{"compound": "PtBa2H4", "space_group": "I4/mmm", "system": "keeping the Sr2PtH4 lattice", "method": "B3PW91", "calculated smallest valence-to-conduction band gap at the same k-point [eV]": 3.067}
{"compound": "Mg4NaAs3", "space_group": "R-3m", "method": "HSE06", "calculated smallest valence-to-conduction band gap at the same k-point [eV]": 1.583}
{"compound": "ordered Mg0.25Zn0.75O", "space_group": "R-3m", "system": "at 8 gigapascals", "method": "HSE06", "calculated smallest valence-to-conduction band gap at the same k-point [eV]": 3.668, "measured": "Mg0.25Zn0.75O (alloy, wurtzite, P63mc): band gap = 3.8 eV (film, 300 K, optical absorption)"}
{"compound": "AgBaIrH6", "space_group": "F-43m", "method": "TASK", "calculated smallest valence-to-conduction band gap at the same k-point [eV]": 4.432}
{"compound": "wurtzite aluminum phosphide", "method": "PBEsol", "calculated smallest valence-to-conduction band gap at the same k-point [eV]": 2.321, "measured": "AlP (zincblende, F-43m): smallest direct gap = 3.62 eV (300 K, excitonic gap, photoluminescence)"}
{"compound": "VCu2KO4", "space_group": "I-42m", "method": "HSE06", "calculated smallest valence-to-conduction band gap at the same k-point [eV]": 2.176}
{"compound": "rock salt magnesium selenide", "system": "shear strain of +3.6% between the [110] and [001] directions", "method": "PBEsol", "calculated smallest valence-to-conduction band gap at the same k-point [eV]": 2.323, "measured": "unstrained MgSe (zincblende, F-43m): band gap = 4.0 eV"}
{"compound": "LaLiSTe", "space_group": "R-3m", "system": "+1.5% biaxial strain in the (10-10) plane, other dimensions held", "method": "r2SCAN", "calculated smallest valence-to-conduction band gap at the same k-point [eV]": 2.761}